Q: What does r²SCAN give for Nb$_{2}$Mn$_{3}$Si (#166) (remark: without LO-TO splitting)?
A: The maximum zone-center phonon frequency (no LO-TO splitting) is 476 cm^-1.

Q: What does r²SCAN give for SrTaP2O8 (C2/m) (-1% biaxial strain in the (001) plane) (remark: without LO-TO splitting)?
A: The maximum zone-center phonon frequency (no LO-TO splitting) is 1203 cm^-1.

Q: What does GGA-PBEsol give for GaAl$_{2}$N$_{3}$ (#157) (remark: without LO-TO splitting)?
A: The maximum zone-center phonon frequency (no LO-TO splitting) is 711 cm^-1.

Q: What does MACE-MPA-0 (machine-learned potential) give for BaSi2 (P6/mmm) (+0.5% uniaxial strain along [11-20]) (remark: without LO-TO splitting)?
A: The maximum zone-center phonon frequency (no LO-TO splitting) is 304 cm^-1.
As measured, BaSi2 (orthorhombic, Pnma) has a highest zone-centre phonon of 486 cm⁻¹ (film, Raman microscopy).

Q: What does r²SCAN+D3(BJ) give for beta-gallium(II) sulfide (#194) (remark: without LO-TO splitting)?
A: The maximum zone-center phonon frequency (no LO-TO splitting) is 367 cm^-1.
In experiments on GaS (P63/mmc), the highest zone-centre phonon is 360.7 cm⁻¹ (β, 298 K, A1g mode, Raman).

Task: estimate the GGA-PBEsol result for Sc$_{2}$GeTe (#194) (+1.2% axial strain in the [11$\bar{2}$0] direction) (remark: without LO-TO splitting).
Answer: maximum zone-center phonon frequency (no LO-TO splitting) 262 cm^-1

Q: What does GGA-PBEsol give for BN (boron nitride) (#216) (under biaxial strain of -1% in the (111) plane) (remark: without LO-TO splitting)?
A: The maximum zone-center phonon frequency (no LO-TO splitting) is 1082 cm^-1.
Experiment gives unstrained BN (zinc blende, F-43m) a highest zone-centre phonon of 1055 cm⁻¹ (UV Raman).

Task: estimate the r²SCAN result for ZrTi$_{3}$S$_{8}$ (#166) (under 3 GPa pressure) (remark: without LO-TO splitting).
Answer: maximum zone-center phonon frequency (no LO-TO splitting) 387 cm^-1

Q: What does rVV10 give for CH$_{3}$Cl (#36) (under 6 GPa pressure) (remark: without LO-TO splitting)?
A: The maximum zone-center phonon frequency (no LO-TO splitting) is 3141 cm^-1.

Q: What does EAM (force field) give for Pt$_{3}$Ag$_{2}$Cu (#164) (remark: without LO-TO splitting)?
A: The maximum zone-center phonon frequency (no LO-TO splitting) is 234 cm^-1.

Task: estimate the GGA-PBEsol result for In$_{2}$GaAl$_{2}$As$_{5}$ (#119) (in the In$_{2}$GaAl$_{2}$P$_{5}$ lattice) (remark: without LO-TO splitting).
Answer: maximum zone-center phonon frequency (no LO-TO splitting) 404 cm^-1

Task: estimate the GGA-PBEsol result for MgZn$_{7}$S$_{5}$Se$_{3}$ (#156) (remark: without LO-TO splitting).
Answer: maximum zone-center phonon frequency (no LO-TO splitting) 390 cm^-1

Q: What does HSE06 give for Al7As2Sb5 (R3m) (-2% uniaxial strain along [11-20]) (remark: without LO-TO splitting)?
A: The maximum zone-center phonon frequency (no LO-TO splitting) is 373 cm^-1.

Q: What does r²SCAN give for BaMgGa$_{3}$ (#119) (remark: without LO-TO splitting)?
A: The maximum zone-center phonon frequency (no LO-TO splitting) is 234 cm^-1.

Task: estimate the HSE06 result for Y2CoPtB (P4/mmm) (remark: without LO-TO splitting).
Answer: maximum zone-center phonon frequency (no LO-TO splitting) 709 cm^-1

Task: estimate the r²SCAN result for ZnAlSbTe (R3m) (+2% uniaxial strain along [1-100], other dimensions held) (remark: without LO-TO splitting).
Answer: maximum zone-center phonon frequency (no LO-TO splitting) 313 cm^-1

Q: What does PET-MAD-S 1.6 (machine-learned potential) give for MgTi$_{2}$Zr (#99) (remark: without LO-TO splitting)?
A: The maximum zone-center phonon frequency (no LO-TO splitting) is 233 cm^-1.

Q: What does GGA-PBEsol give for NaBeAs (#187) (remark: doubtful; without LO-TO splitting)?
A: The maximum zone-center phonon frequency (no LO-TO splitting) is 589 cm^-1.

Task: estimate the CHGNet 0.3.0 (machine-learned potential) result for TaMo$_{5}$ (#10) (+2% axial strain in the [100] direction) (remark: without LO-TO splitting).
Answer: maximum zone-center phonon frequency (no LO-TO splitting) 156 cm^-1

Q: What does GGA-PBEsol give for C15 TiCr$_{2}$ (under biaxial strain of +1.5% in the (001) plane) (remark: without LO-TO splitting)?
A: The maximum zone-center phonon frequency (no LO-TO splitting) is 413 cm^-1.

Q: What does GGA-PBEsol give for PbSe (lead selenide) (#11) (under 1.5 GPa pressure) (remark: without LO-TO splitting)?
A: The maximum zone-center phonon frequency (no LO-TO splitting) is 160 cm^-1.

Task: estimate the GGA-PBEsol result for RbClF$_{6}$ (#166) (in the RbBrF$_{6}$ lattice) (remark: without LO-TO splitting).
Answer: maximum zone-center phonon frequency (no LO-TO splitting) 590 cm^-1

Q: What does rVV10 give for ZrReS$_{2}$Te$_{2}$ (#156) (remark: without LO-TO splitting)?
A: The maximum zone-center phonon frequency (no LO-TO splitting) is 334 cm^-1.

Task: estimate the GGA-PBEsol result for full-Heusler MnFe$_{2}$Si (+1.5% axial strain in the [001] direction) (remark: without LO-TO splitting).
Answer: maximum zone-center phonon frequency (no LO-TO splitting) 350 cm^-1

Q: What does r²SCAN+D3(BJ) give for WVS2Se2 (P-6m2) (remark: without LO-TO splitting)?
A: The maximum zone-center phonon frequency (no LO-TO splitting) is 429 cm^-1.

Task: estimate the HSE06 result for hcp cadmium (under 1.5 GPa pressure) (remark: without LO-TO splitting).
Answer: maximum zone-center phonon frequency (no LO-TO splitting) 91 cm^-1

Task: estimate the PET-OMat-S (machine-learned potential) result for Au$_{2}$NiGa (#123) (remark: without LO-TO splitting).
Answer: maximum zone-center phonon frequency (no LO-TO splitting) 182 cm^-1

Task: estimate the GGA-PBEsol result for TiW$_{3}$CN$_{3}$ (#38) (remark: without LO-TO splitting).
Answer: maximum zone-center phonon frequency (no LO-TO splitting) 680 cm^-1

Task: estimate the PET-OMat-S (machine-learned potential) result for BaSr$_{3}$Zn$_{4}$In$_{4}$ (#6) (remark: without LO-TO splitting).
Answer: maximum zone-center phonon frequency (no LO-TO splitting) 142 cm^-1

Task: estimate the r²SCAN+D3(BJ) result for Sn3SSe5 (R3) (+1.2% shear strain between [1-100] and [11-20]) (remark: without LO-TO splitting).
Answer: maximum zone-center phonon frequency (no LO-TO splitting) 293 cm^-1

Task: estimate the r²SCAN result for MgCN$_{2}$ (magnesium cyanamide) (#166) (+1% axial strain in the [0001] direction) (remark: without LO-TO splitting).
Answer: maximum zone-center phonon frequency (no LO-TO splitting) 2167 cm^-1

Q: What does r²SCAN+rVV10 give for SnHgSe$_{2}$ (#160) (remark: without LO-TO splitting)?
A: The maximum zone-center phonon frequency (no LO-TO splitting) is 200 cm^-1.